First-principles data

Calculations on the (010) surface plane of demicheleite-(I) (BiSI) (4.2 Å thick film) with r2SCAN meta-GGA yield a calculated smallest direct gap of 2.639 eV. In the lab, bulk BiSI (Pnma) shows a smallest direct gap of 1.63 eV (room-temperature photoluminescence peak).